Relaxed structures from a DFT study of Cr on Zn's site in ZnS (F-43m)

They can include metastable forms and reference structures, such as a clean host or a free molecule. Learned potentials proposed many of the starting structures, and made any amorphous part.

A periodic cell (CrS27Zn26, charge +4), relaxed in r2SCAN with forces of up to 0.16 eV/Å left:
54
Lattice="-8.0852 0 8.0852 0 8.0852 8.0852 -8.0852 8.0852 0" pbc="T T T"
Zn -2.815 2.819 0.127
Zn -5.324 5.331 0.099
Zn -5.383 2.704 2.704
Zn -2.709 5.383 2.711
Zn -2.772 0.095 2.774
Zn -0.115 2.802 2.798
Zn -7.987 5.327 2.764
Zn -5.299 7.981 2.788
S -4.04 4.026 4.046
S -6.743 6.742 4.063
S -9.414 9.408 4.06
Zn -5.308 0.096 5.31
Zn -7.965 2.809 5.281
Zn -0.097 5.327 5.321
Zn -2.808 7.971 5.278
Zn -2.7 2.702 5.386
Zn -10.759 5.419 5.409
Zn -5.375 5.382 5.376
Zn -8.076 8.082 5.433
Zn -5.419 10.77 5.416
S -9.431 6.74 6.738
S -4.061 6.746 6.747
S -6.74 9.43 6.74
S -6.751 4.059 6.753
S -12.109 9.407 6.757
S -9.418 12.103 6.753
Zn -5.286 2.801 7.97
Zn -2.765 5.326 7.988
Zn -8.083 5.442 8.084
Zn -10.735 8.083 8.094
Zn -5.435 8.086 8.078
Zn -8.083 10.745 8.088
Cr -8.079 16.132 8.09
S -14.958 9.308 9.288
S -9.343 14.916 9.336
S -9.417 4.061 9.418
S -12.108 6.745 9.428
S -6.738 6.74 9.432
S -9.429 9.43 9.431
S -4.059 9.41 9.419
S -12.12 12.132 9.449
S -6.746 12.102 9.425
Zn -8.09 8.086 10.736
Zn -5.409 5.417 10.759
Zn -10.753 10.771 10.752
S -9.424 6.747 12.11
S -6.752 9.41 12.113
S -12.131 9.473 12.123
S -14.804 12.134 12.133
S -9.452 12.133 12.121
S -12.125 14.81 12.128
S -12.137 12.137 14.803
S -14.912 14.916 14.919
S -9.278 9.294 14.979

A periodic cell (CrS27Zn26, charge +4, atomic moments summing to 1.8 μB), relaxed in r2SCAN with forces of up to 0.14 eV/Å left:
54
Lattice="-8.0852 0 8.0852 0 8.0852 8.0852 -8.0852 8.0852 0" pbc="T T T"
Zn -5.35 5.362 0.049
Zn -2.726 2.733 0.061
Zn -2.733 0.052 2.734
Zn -5.385 2.709 2.7
Zn -0.06 2.735 2.729
Zn -8.035 5.364 2.732
Zn -5.362 8.056 2.722
S -4.043 4.048 4.044
S -6.742 6.741 4.049
S -9.431 9.423 4.052
Zn -5.351 0.051 5.351
Zn -8.024 2.735 5.357
Zn -2.698 2.708 5.385
Zn -10.773 5.408 5.396
Zn -5.387 5.401 5.387
Zn -0.052 5.361 5.352
Zn -8.091 8.104 5.403
Zn -2.722 8.052 5.363
Zn -5.401 10.788 5.4
S -6.741 4.055 6.742
S -9.434 6.727 6.739
S -4.049 6.741 6.743
S -12.117 9.425 6.737
S -6.741 9.417 6.743
S -9.429 12.113 6.743
Zn -5.357 2.735 8.026
Zn -2.735 5.36 8.034
Zn -8.085 5.42 8.085
Zn -10.768 8.105 8.078
Zn -5.404 8.103 8.092
Zn -8.085 10.788 8.085
Cr -8.079 16.129 8.092
S -9.428 4.056 9.428
S -12.121 6.739 9.429
S -6.736 6.727 9.434
S -14.895 9.371 9.356
S -9.428 9.417 9.428
S -4.053 9.425 9.434
S -12.128 12.112 9.438
S -6.74 12.113 9.43
S -9.391 14.871 9.382
Zn -10.783 5.399 10.784
Zn -5.397 5.406 10.775
Zn -8.079 8.103 10.767
Zn -10.77 10.787 10.77
S -9.426 6.741 12.12
S -12.127 9.434 12.129
S -6.737 9.424 12.118
S -14.818 12.113 12.127
S -9.438 12.112 12.13
S -12.127 14.809 12.128
S -12.124 12.11 14.819
S -9.353 9.361 14.906
S -14.868 14.871 14.871

A periodic cell (CrS27Zn26, charge +2, atomic moments summing to 1.8 μB), relaxed in r2SCAN:
54
Lattice="-8.0852 0 8.0852 0 8.0852 8.0852 -8.0852 8.0852 0" pbc="T T T"
Zn -2.73 2.74 0.07
Zn -5.34 5.351 0.06
Zn -2.742 0.072 2.74
Zn -5.385 2.71 2.699
Zn -0.069 2.744 2.732
Zn -8.028 5.349 2.746
Zn -2.7 5.392 2.701
Zn -5.346 8.03 2.737
S -4.042 4.043 4.044
S -6.743 6.745 4.054
S -9.425 9.426 4.056
Zn -5.344 0.073 5.344
Zn -0.061 5.351 5.338
Zn -2.737 8.028 5.349
Zn -8.017 2.737 5.357
Zn -2.698 2.709 5.384
Zn -10.763 5.407 5.406
Zn -5.386 5.394 5.383
Zn -8.084 8.092 5.416
Zn -5.402 10.773 5.403
S -6.743 4.058 6.745
S -9.433 6.742 6.739
S -4.057 6.744 6.743
S -12.111 9.427 6.743
S -6.737 9.434 6.739
S -9.427 12.119 6.744
Zn -5.354 2.739 8.017
Zn -2.745 5.353 8.024
Zn -8.085 5.428 8.084
Zn -10.755 8.094 8.088
Zn -5.417 8.092 8.083
Zn -8.085 10.766 8.084
Cr -8.077 16.125 8.09
S -9.425 4.061 9.426
S -12.112 6.742 9.428
S -6.738 6.741 9.434
S -14.891 9.375 9.366
S -9.429 9.435 9.432
S -4.057 9.426 9.427
S -12.133 12.119 9.441
S -6.743 12.119 9.428
S -9.401 14.865 9.398
Zn -5.406 5.409 10.763
Zn -8.088 8.093 10.755
Zn -10.769 10.77 10.769
S -9.427 6.743 12.115
S -12.127 9.444 12.131
S -6.742 9.427 12.114
S -14.812 12.121 12.122
S -9.441 12.116 12.136
S -12.127 14.811 12.13
S -12.119 12.119 14.815
S -9.359 9.364 14.902
S -14.855 14.862 14.855

A periodic cell (CrS27Zn26, atomic moments summing to 3.3 μB), relaxed in r2SCAN:
54
Lattice="-8.0852 0 8.0852 0 8.0852 8.0852 -8.0852 8.0852 0" pbc="T T T"
Zn -5.384 5.378 0.013
Cr -8.081 8.078 0.005
Zn -5.383 2.685 2.698
Zn -8.069 5.375 2.706
S -4.041 4.034 4.043
S -6.731 6.735 4.039
S -9.428 9.426 4.035
Zn -8.086 2.725 5.38
Zn -2.702 2.684 5.386
Zn -10.779 5.397 5.39
Zn -5.386 5.397 5.388
Zn -0.018 5.378 5.38
Zn -8.083 8.087 5.386
S -6.734 4.05 6.737
S -9.433 6.739 6.738
S -4.035 6.734 6.735
S -12.139 9.423 6.742
S -6.736 9.426 6.738
S -9.438 12.107 6.731
Zn -10.789 2.721 8.082
Zn -5.382 2.723 8.088
Zn -8.085 5.4 8.085
Zn -2.701 5.378 8.071
Zn -10.784 8.088 8.088
Zn -5.386 8.087 8.082
Zn -8.085 10.78 8.085
S -9.434 4.049 9.435
S -12.135 6.735 9.436
S -6.735 6.739 9.433
S -9.432 9.426 9.435
S -4.031 9.423 9.43
S -12.122 12.135 9.438
S -6.731 12.107 9.44
S -9.428 14.765 9.436
S -14.783 9.489 9.479
Zn -8.083 2.728 10.792
Zn -10.785 5.398 10.78
Zn -5.391 5.398 10.78
Zn -13.47 8.102 10.787
Zn -8.087 8.087 10.783
Zn -10.78 10.784 10.779
Zn -10.77 16.165 10.772
S -9.438 6.735 12.131
S -12.125 9.441 12.13
S -6.74 9.426 12.135
S -14.815 12.135 12.137
S -9.438 12.133 12.123
S -12.127 14.827 12.13
Zn -10.783 8.102 13.472
Zn -5.402 8.081 13.483
Zn -13.475 10.783 13.476
S -9.467 9.487 14.782
S -12.132 12.134 14.817
S -14.827 14.766 14.821

A periodic cell (CrS27Zn26, charge -2), relaxed in r2SCAN with forces of up to 0.11 eV/Å left:
54
Lattice="-8.0852 0 8.0852 0 8.0852 8.0852 -8.0852 8.0852 0" pbc="T T T"
S -4.031 4.023 4.04
S -6.719 6.717 4.032
S -9.422 9.409 4.029
Zn -5.392 5.381 5.391
Zn -2.693 8.04 5.365
Zn -8.067 8.073 5.364
Zn -10.767 10.761 5.386
S -6.718 4.007 6.741
S -9.421 6.728 6.741
S -4.028 6.7 6.743
S -12.128 9.415 6.732
S -6.73 9.42 6.738
S -9.429 12.119 6.73
Zn -8.077 5.36 8.076
Zn -10.795 8.079 8.091
Zn -5.362 8.079 8.075
Zn -13.486 10.724 8.147
Zn -8.073 10.803 8.088
Zn -10.7 13.527 8.15
S -9.275 14.915 9.312
S -9.411 4.002 9.432
S -12.126 6.717 9.439
S -6.733 6.725 9.422
S -14.855 9.331 9.393
S -9.425 9.426 9.429
S -4.016 9.403 9.434
S -12.113 12.125 9.423
S -6.717 12.117 9.443
Zn -8.124 13.519 10.732
Zn -10.699 16.068 10.718
Zn -10.763 5.373 10.759
Zn -13.475 8.122 10.773
Zn -8.083 8.084 10.788
Zn -16.097 10.724 10.764
Zn -10.78 10.786 10.792
Zn -5.377 10.757 10.769
Zn -13.457 13.47 10.782
S -9.409 6.696 12.119
S -12.104 9.434 12.137
S -6.715 9.405 12.13
S -14.808 12.123 12.129
S -9.433 12.133 12.118
S -12.121 14.83 12.123
Zn -8.089 10.773 13.447
Zn -13.45 10.78 13.468
Zn -16.095 13.521 13.536
Zn -10.781 13.471 13.463
Zn -13.527 16.073 13.541
S -9.504 9.454 14.721
S -12.125 12.135 14.812
S -14.934 14.913 14.96
Cr -8.177 8.262 16.064
Zn -10.784 10.767 16.136
Zn -13.518 13.519 16.12

A periodic cell (CrS27Zn26, charge -2, atomic moments summing to 3.2 μB), relaxed in r2SCAN:
54
Lattice="-8.0852 0 8.0852 0 8.0852 8.0852 -8.0852 8.0852 0" pbc="T T T"
Zn -5.389 2.694 2.695
S -4.041 4.037 4.044
S -6.734 6.729 4.039
S -9.432 9.428 4.042
Zn -2.695 2.694 5.39
Zn -5.392 5.394 5.392
Zn -8.081 8.086 5.384
S -6.734 4.035 6.736
S -9.432 6.734 6.738
S -4.037 6.728 6.736
S -12.128 9.429 6.738
S -6.737 9.431 6.739
S -9.436 12.126 6.734
Cr -8.089 0.038 8.089
Zn -8.085 5.386 8.085
Zn -10.786 8.086 8.088
Zn -5.383 8.086 8.081
Zn -13.481 10.778 8.102
Zn -8.085 10.793 8.085
Zn -10.77 13.487 8.101
S -9.434 4.035 9.436
S -12.131 6.729 9.436
S -6.737 6.734 9.433
S -9.431 9.431 9.433
S -4.04 9.429 9.433
S -12.126 12.13 9.431
S -6.732 12.125 9.438
S -14.764 9.48 9.491
S -9.472 14.777 9.476
Zn -10.778 5.395 10.777
Zn -13.474 8.104 10.781
Zn -8.088 8.085 10.787
Zn -16.153 10.778 10.774
Zn -10.782 10.792 10.784
Zn -13.472 13.477 10.784
Zn -8.1 13.485 10.772
Zn -10.769 16.158 10.769
S -9.435 6.728 12.133
S -12.126 9.44 12.129
S -6.736 9.429 12.129
S -14.824 12.13 12.13
S -9.43 12.129 12.128
S -12.128 14.828 12.129
Zn -10.78 8.104 13.475
Zn -13.471 10.791 13.472
Zn -8.102 10.777 13.481
Zn -16.154 13.488 13.485
Zn -10.784 13.475 13.471
Zn -13.488 16.158 13.487
S -9.488 9.48 14.765
S -12.128 12.13 14.826
S -14.784 14.781 14.785
Zn -10.774 10.777 16.152
Zn -13.485 13.486 16.154

A periodic cell (CrS27Zn26, charge -1, atomic moments summing to 3.8 μB), relaxed in r2SCAN with forces of up to 0.16 eV/Å left:
54
Lattice="-8.0852 0 8.0852 0 8.0852 8.0852 -8.0852 8.0852 0" pbc="T T T"
S -4.043 4.04 4.044
S -6.734 6.734 4.042
S -9.435 9.431 4.041
Zn -5.395 5.396 5.395
Zn -8.085 8.089 5.382
Zn -10.778 10.781 5.393
S -6.736 4.035 6.738
S -9.433 6.735 6.738
S -4.039 6.733 6.737
S -12.131 9.431 6.735
S -6.734 9.431 6.735
S -9.433 12.127 6.738
Cr -8.085 0.023 8.089
Zn -8.085 5.386 8.085
Zn -10.789 8.09 8.085
Zn -5.381 8.09 8.085
Zn -13.482 10.776 8.105
Zn -8.085 10.789 8.085
Zn -10.771 13.488 8.103
S -9.432 4.036 9.434
S -12.129 6.733 9.435
S -6.736 6.736 9.434
S -9.435 9.432 9.436
S -4.038 9.431 9.437
S -12.126 12.128 9.433
S -6.736 12.127 9.434
S -14.782 9.471 9.473
S -9.462 14.787 9.464
Zn -10.776 5.395 10.776
Zn -13.483 8.108 10.773
Zn -8.086 8.09 10.789
Zn -16.15 10.775 10.773
Zn -10.789 10.791 10.79
Zn -5.393 10.78 10.777
Zn -13.47 13.473 10.785
Zn -8.102 13.487 10.772
Zn -10.768 16.151 10.769
S -9.433 6.733 12.131
S -12.127 9.431 12.129
S -6.733 9.43 12.131
S -14.823 12.129 12.128
S -9.432 12.128 12.128
S -12.127 14.822 12.127
Zn -10.772 8.109 13.483
Zn -13.466 10.792 13.466
Zn -8.105 10.774 13.482
Zn -16.152 13.488 13.485
Zn -10.786 13.472 13.469
Zn -13.486 16.151 13.485
S -9.469 9.469 14.785
S -12.126 12.128 14.825
S -14.792 14.79 14.794
Zn -10.772 10.775 16.15
Zn -13.484 13.488 16.152

A periodic cell (CrS27Zn26, charge +1, atomic moments summing to 2.6 μB), relaxed in r2SCAN with forces of up to 0.11 eV/Å left:
54
Lattice="-8.0852 0 8.0852 0 8.0852 8.0852 -8.0852 8.0852 0" pbc="T T T"
Zn -5.377 5.395 0.026
Zn -2.712 0.046 2.712
Zn -5.392 2.706 2.692
Zn -0.012 2.703 2.716
Zn -8.059 5.394 2.71
Zn -2.689 5.368 2.69
Zn -5.336 8.039 2.751
S -4.041 4.031 4.044
S -6.732 6.727 4.063
S -9.423 9.428 4.056
Zn -2.747 8.045 5.336
Zn -5.374 0.046 5.372
Zn -2.693 2.706 5.394
Zn -10.774 5.403 5.398
Zn -5.393 5.368 5.397
Zn -0.025 5.397 5.377
Zn -8.079 8.085 5.406
Zn -5.398 10.781 5.398
S -6.747 4.019 6.748
S -9.428 6.733 6.742
S -4.057 6.731 6.735
S -12.116 9.427 6.747
S -6.739 9.435 6.74
S -9.425 12.133 6.744
Cr -8.085 0.063 8.088
Zn -5.371 2.703 8.073
Zn -8.085 5.394 8.085
Zn -2.706 5.396 8.06
Zn -10.766 8.084 8.09
Zn -5.404 8.087 8.08
Zn -8.085 10.78 8.087
Zn -2.716 10.789 8.093
S -9.422 4.018 9.423
S -12.109 6.729 9.439
S -6.741 6.734 9.428
S -9.431 9.434 9.431
S -4.052 9.43 9.425
S -12.123 12.134 9.436
S -6.741 12.133 9.429
S -9.394 14.873 9.4
S -14.788 9.364 9.468
Zn -5.398 5.404 10.772
Zn -8.089 8.086 10.765
Zn -10.772 10.782 10.772
S -9.436 6.73 12.11
S -6.745 9.429 12.116
S -12.128 9.454 12.127
S -14.818 12.134 12.133
S -9.439 12.136 12.122
S -12.127 14.828 12.128
Zn -8.076 10.791 13.451
S -9.467 9.376 14.785
S -12.133 12.135 14.819
S -14.856 14.875 14.862

A periodic cell (CrS64Zn63, charge +2, atomic moments summing to 1.8 μB), relaxed in r2SCAN:
128
Lattice="-10.7802 0 10.7802 0 10.7802 10.7802 -10.7802 10.7802 0" pbc="T T T"
Zn -5.39 5.39 0.006
Zn -2.737 2.737 0.06
Zn -8.041 8.041 0.057
Zn -2.743 0.059 2.741
Zn -5.402 2.705 2.703
Zn -0.061 2.738 2.736
Zn -8.076 5.38 2.703
Zn -2.705 5.402 2.704
Zn -10.723 8.04 2.739
Zn -5.38 8.076 2.704
Zn -8.044 10.722 2.735
S -4.041 4.038 4.041
S -6.738 6.736 4.041
S -9.438 9.435 4.053
S -12.123 12.121 4.053
Zn -5.391 0.008 5.389
Zn -8.076 2.705 5.378
Zn -2.704 2.705 5.4
Zn -10.773 5.389 5.39
Zn -5.39 5.39 5.389
Zn -0.008 5.391 5.389
Zn -13.472 8.087 5.401
Zn -8.076 8.076 5.399
Zn -2.705 8.076 5.379
Zn -10.781 10.78 5.422
Zn -5.39 10.773 5.389
Zn -8.088 13.471 5.399
S -6.739 4.038 6.738
S -9.435 6.734 6.735
S -4.042 6.736 6.738
S -12.13 9.428 6.741
S -6.736 9.432 6.735
S -14.824 12.122 6.735
S -9.431 12.127 6.741
S -12.125 14.823 6.735
Zn -8.038 0.059 8.037
Zn -10.72 2.736 8.043
Zn -0.058 8.041 8.039
Zn -2.736 10.722 8.043
Zn -5.379 2.704 8.075
Zn -13.472 5.398 8.088
Zn -8.076 5.402 8.074
Zn -2.704 5.38 8.075
Zn -16.159 8.087 8.088
Zn -10.777 8.087 8.087
Zn -5.401 8.076 8.075
Zn -13.473 10.784 8.087
Zn -8.088 10.776 8.087
Zn -10.784 13.473 8.087
Zn -5.399 13.471 8.087
Zn -8.088 16.158 8.087
S -9.437 4.053 9.436
S -12.13 6.738 9.43
S -6.736 6.734 9.435
S -14.819 9.428 9.43
S -9.433 9.43 9.432
S -4.054 9.435 9.437
S -17.506 12.12 9.437
S -12.127 12.125 9.432
S -6.742 12.127 9.43
S -14.824 14.822 9.434
S -9.431 14.816 9.43
S -12.123 17.505 9.437
Zn -8.043 2.738 10.718
Zn -2.741 8.04 10.721
Zn -10.781 5.422 10.78
Zn -5.391 5.39 10.771
Zn -13.473 8.087 10.783
Zn -8.088 8.088 10.776
Zn -16.137 10.779 10.78
Zn -10.78 10.78 10.78
Zn -5.423 10.78 10.78
Zn -13.473 13.473 10.775
Zn -8.088 13.473 10.784
Zn -10.78 16.138 10.779
Cr -10.778 21.536 10.783
S -12.124 4.052 12.124
S -14.825 6.734 12.125
S -9.431 6.738 12.129
S -17.507 9.435 12.122
S -12.128 9.429 12.127
S -6.741 9.428 12.129
S -20.278 12.068 12.06
S -14.818 12.127 12.129
S -9.432 12.125 12.127
S -4.054 12.121 12.123
S -17.526 14.811 12.13
S -12.129 14.816 12.129
S -6.736 14.823 12.125
S -14.815 17.522 12.132
S -9.438 17.505 12.122
S -12.083 20.265 12.079
Zn -8.089 5.399 13.471
Zn -10.784 8.087 13.472
Zn -5.402 8.087 13.471
Zn -13.473 10.775 13.472
Zn -8.088 10.784 13.472
Zn -16.161 13.471 13.472
Zn -10.776 13.473 13.472
Zn -13.472 16.158 13.472
S -12.125 6.734 14.824
S -14.824 9.431 14.824
S -9.431 9.428 14.818
S -17.527 12.127 14.813
S -12.13 12.127 14.818
S -6.736 12.122 14.823
S -20.211 14.811 14.814
S -14.824 14.82 14.823
S -9.435 14.822 14.823
S -17.517 17.513 14.823
S -12.132 17.522 14.815
S -14.817 20.206 14.816
Zn -10.78 10.78 16.136
Zn -8.088 8.087 16.157
Zn -13.472 13.471 16.16
Zn -16.17 16.169 16.169
S -12.123 9.435 17.506
S -14.813 12.128 17.526
S -9.437 12.12 17.506
S -17.516 14.82 17.516
S -12.13 14.81 17.526
S -20.209 17.522 17.525
S -14.823 17.513 17.517
S -17.524 20.205 17.523
S -14.814 14.811 20.21
S -17.526 17.522 20.208
S -12.059 12.063 20.283
S -20.26 20.265 20.259

A periodic cell (CrS64Zn63, atomic moments summing to 3.3 μB), relaxed in r2SCAN:
128
Lattice="-10.7802 0 10.7802 0 10.7802 10.7802 -10.7802 10.7802 0" pbc="T T T"
Zn -5.394 5.396 0.003
Zn -8.078 8.072 0.01
Zn -5.385 2.691 2.693
Zn -10.765 8.066 2.71
Zn -5.393 8.087 2.696
Zn -13.457 10.778 2.678
S -4.041 4.04 4.041
S -6.739 6.732 4.042
S -9.428 9.434 4.042
S -12.12 12.13 4.033
Zn -8.086 2.692 5.393
Zn -2.695 2.692 5.387
Zn -10.775 5.396 5.386
Zn -5.39 5.39 5.39
Zn -0.006 5.396 5.393
Zn -13.474 8.085 5.39
Zn -8.083 8.088 5.389
Zn -2.698 8.088 5.391
Zn -10.779 10.783 5.388
Zn -5.39 10.778 5.391
S -6.74 4.04 6.739
S -9.43 6.738 6.736
S -4.041 6.732 6.739
S -12.126 9.431 6.737
S -6.737 9.43 6.739
S -14.824 12.122 6.737
S -9.429 12.128 6.734
S -12.129 14.817 6.735
Zn -10.791 2.729 8.073
Zn -5.395 2.692 8.085
Zn -13.478 5.394 8.083
Zn -8.085 5.396 8.085
Zn -16.171 8.086 8.087
Zn -10.78 8.086 8.085
Zn -5.388 8.088 8.084
Zn -0.017 8.067 8.069
Zn -13.474 10.78 8.086
Zn -8.084 10.783 8.084
Zn -10.78 13.475 8.083
Zn -13.478 16.164 8.084
S -9.432 4.049 9.431
S -12.129 6.737 9.431
S -6.735 6.739 9.431
S -14.824 9.432 9.434
S -9.431 9.432 9.432
S -4.038 9.434 9.43
S -17.531 12.13 9.441
S -12.127 12.127 9.433
S -6.734 12.128 9.43
S -14.827 14.817 9.432
S -9.43 14.818 9.431
S -12.13 17.504 9.432
Cr -10.781 0.01 10.785
Zn -13.48 2.722 10.767
Zn -8.08 2.725 10.792
Zn -10.78 5.396 10.78
Zn -5.387 5.396 10.776
Zn -13.475 8.086 10.78
Zn -8.086 8.086 10.779
Zn -2.705 8.071 10.768
Zn -16.174 10.783 10.781
Zn -10.78 10.781 10.78
Zn -5.388 10.783 10.779
Zn -13.477 13.475 10.781
Zn -8.084 13.475 10.779
Zn -10.781 16.164 10.78
S -12.129 4.05 12.128
S -14.825 6.739 12.129
S -9.431 6.737 12.13
S -17.522 9.434 12.131
S -12.129 9.432 12.129
S -6.736 9.431 12.127
S -14.827 12.128 12.13
S -9.433 12.127 12.127
S -4.029 12.129 12.119
S -17.502 14.838 12.13
S -12.13 14.818 12.13
S -6.734 14.816 12.128
S -14.825 17.513 12.129
S -9.43 17.504 12.128
S -12.11 20.155 12.12
S -20.176 12.179 12.175
Zn -10.772 2.73 13.487
Zn -13.477 5.396 13.475
Zn -8.083 5.394 13.478
Zn -10.781 8.086 13.475
Zn -5.39 8.086 13.474
Zn -18.856 10.796 13.486
Zn -13.477 10.783 13.476
Zn -8.087 10.781 13.474
Zn -16.173 13.479 13.479
Zn -10.781 13.475 13.477
Zn -13.476 16.171 13.476
Zn -8.084 16.164 13.476
S -12.13 6.739 14.825
S -14.823 9.43 14.822
S -9.434 9.431 14.824
S -17.505 12.129 14.836
S -12.131 12.128 14.826
S -6.737 12.123 14.823
S -20.21 14.84 14.84
S -14.822 14.823 14.822
S -9.431 14.817 14.826
S -17.515 17.519 14.825
S -12.129 17.512 14.828
S -14.811 20.216 14.813
Zn -8.087 8.085 16.17
Zn -10.782 10.784 16.171
Zn -18.862 13.479 16.168
Zn -13.479 13.479 16.172
Zn -16.171 16.17 16.17
Zn -16.171 21.557 16.17
S -12.131 9.434 17.518
S -14.836 12.129 17.506
S -9.44 12.129 17.529
S -17.518 14.823 17.519
S -12.131 14.841 17.501
S -20.212 17.512 17.514
S -14.825 17.519 17.517
S -17.528 20.215 17.529
Zn -13.484 10.796 18.854
Zn -8.104 10.777 18.883
Zn -16.168 13.479 18.862
Zn -18.865 16.171 18.865
S -12.163 12.176 20.166
S -14.837 14.837 20.211
S -17.516 17.514 20.213
S -20.233 20.157 20.221

A periodic cell (CrS64Zn63, charge -1, atomic moments summing to 3.8 μB), relaxed in r2SCAN:
128
Lattice="-10.7802 0 10.7802 0 10.7802 10.7802 -10.7802 10.7802 0" pbc="T T T"
S -4.042 4.04 4.043
S -6.737 6.735 4.043
S -9.429 9.428 4.043
S -12.131 12.128 4.043
Zn -5.39 5.39 5.39
Zn -8.09 8.091 5.386
Zn -10.781 10.781 5.375
Zn -13.47 13.47 5.386
S -6.737 4.041 6.738
S -9.432 6.733 6.735
S -4.043 6.735 6.738
S -12.127 9.431 6.737
S -6.734 9.431 6.735
S -14.825 12.125 6.735
S -9.434 12.124 6.737
S -12.127 14.824 6.735
Zn -8.09 5.387 8.09
Zn -10.781 8.082 8.082
Zn -5.386 8.091 8.09
Zn -13.478 10.779 8.082
Zn -8.082 10.781 8.082
Zn -16.174 13.471 8.09
Zn -10.779 13.478 8.082
Zn -13.47 16.174 8.09
S -9.429 4.04 9.43
S -12.126 6.735 9.434
S -6.734 6.733 9.433
S -14.823 9.431 9.434
S -9.432 9.43 9.433
S -4.042 9.428 9.43
S -17.518 12.129 9.429
S -12.128 12.125 9.433
S -6.737 12.124 9.434
S -14.825 14.824 9.434
S -9.433 14.822 9.434
S -12.131 17.517 9.43
Cr -10.788 0.015 10.785
Zn -10.78 5.375 10.78
Zn -13.479 8.082 10.779
Zn -8.082 8.082 10.781
Zn -16.185 10.781 10.78
Zn -10.78 10.78 10.78
Zn -5.375 10.78 10.781
Zn -18.87 13.47 10.799
Zn -13.478 13.479 10.781
Zn -8.082 13.478 10.779
Zn -16.171 16.171 10.79
Zn -10.78 16.186 10.78
Zn -13.469 18.872 10.799
S -12.131 4.04 12.132
S -14.826 6.733 12.128
S -9.434 6.735 12.127
S -17.518 9.428 12.131
S -12.128 9.43 12.128
S -6.737 9.431 12.127
S -14.823 12.124 12.127
S -9.432 12.125 12.129
S -4.042 12.128 12.132
S -17.508 14.832 12.133
S -12.127 14.822 12.127
S -6.734 14.824 12.128
S -14.833 17.506 12.131
S -9.429 17.516 12.131
S -20.158 12.179 12.182
S -12.177 20.158 12.178
Zn -13.47 5.387 13.47
Zn -16.175 8.091 13.47
Zn -10.779 8.082 13.479
Zn -18.87 10.8 13.47
Zn -13.478 10.781 13.479
Zn -8.082 10.779 13.479
Zn -21.542 13.469 13.469
Zn -16.175 13.477 13.477
Zn -10.781 13.478 13.479
Zn -5.386 13.47 13.47
Zn -18.863 16.167 13.478
Zn -13.477 16.175 13.477
Zn -8.09 16.174 13.47
Zn -16.166 18.864 13.477
Zn -10.798 18.872 13.469
Zn -13.466 21.542 13.466
S -12.128 6.733 14.827
S -14.826 9.431 14.826
S -9.433 9.431 14.824
S -17.507 12.13 14.834
S -12.126 12.124 14.824
S -6.734 12.125 14.826
S -20.209 14.831 14.833
S -14.822 14.821 14.823
S -9.433 14.824 14.826
S -17.517 17.516 14.824
S -12.131 17.506 14.833
S -14.832 20.209 14.833
Zn -13.471 8.091 16.174
Zn -16.17 10.791 16.171
Zn -10.78 10.78 16.186
Zn -18.864 13.477 16.166
Zn -13.477 13.477 16.175
Zn -8.09 13.471 16.174
Zn -21.551 16.171 16.17
Zn -16.17 16.17 16.171
Zn -10.79 16.171 16.171
Zn -18.864 18.864 16.175
Zn -13.477 18.864 16.166
Zn -16.171 21.552 16.171
S -12.131 9.427 17.519
S -14.833 12.13 17.508
S -9.428 12.129 17.518
S -17.518 14.821 17.519
S -12.132 14.831 17.508
S -20.21 17.507 17.509
S -14.823 17.516 17.518
S -17.509 20.209 17.509
Zn -13.47 10.799 18.87
Zn -16.166 13.477 18.864
Zn -10.798 13.47 18.87
Zn -18.863 16.176 18.864
Zn -13.477 16.167 18.863
Zn -21.542 18.875 18.874
Zn -16.175 18.864 18.864
Zn -18.875 21.542 18.875
S -12.182 12.18 20.157
S -14.832 14.831 20.209
S -17.508 17.507 20.21
S -20.167 20.164 20.167
Zn -13.469 13.469 21.542
Zn -18.874 18.874 21.542
Zn -16.17 16.171 21.551
